C54 TiSi₂ (space group Fddd, No. 70), +1.5% uniaxial strain along [010]
functional: SevenNet-0 (machine-learned potential)
cell volume per atom: 14.3 Å³/atom
observed: unstrained TiSi2 (Fddd): volume 14.14 Å³/atom (diffraction)

WPBr (space group P6̄m2, No. 187)
functional: PBE+D3(BJ)
cell volume per atom: 17.8 Å³/atom